{"formula": "ordered SnS₀.₈Se₀.₂", "sg": "I4/m", "xc": "LDA", "calculated band gap [eV]": 0.00, "experiment": "SnS0.8Se0.2 (alloy, orthorhombic, Pnma): smallest direct gap = 1.2 eV (film, UV-Vis transmission)"}
{"formula": "CCa₂", "sg": "Fm-3m", "xc": "WC", "calculated band gap [eV]": 0.19}
{"formula": "γ-CuI", "xc": "r2SCAN+rVV10", "calculated band gap [eV]": 1.67, "experiment": "band gap = 2.95 eV (298 K)"}
{"formula": "O₄Rb₃Rh", "sg": "I4/mmm", "case": "-1% uniaxial strain parallel to [100]", "xc": "GGA-PBEsol", "calculated band gap [eV]": 0.00}
{"formula": "MnC₁₈N₅H₁₆O₄", "sg": "P-1", "case": "+1.5% uniaxial strain parallel to [001]", "xc": "HSE", "calculated band gap [eV]": 2.79}
{"formula": "Na2Se5", "sg": "C2/m", "xc": "r²SCAN", "calculated band gap [eV]": 0.60}
{"formula": "F₆PdZr", "sg": "R-3", "case": "under 6 GPa pressure", "xc": "PBEsol+DMFT", "calculated band gap [eV]": 4.14}
{"formula": "INaO₂", "sg": "C2/c", "xc": "HSE", "calculated band gap [eV]": 2.03}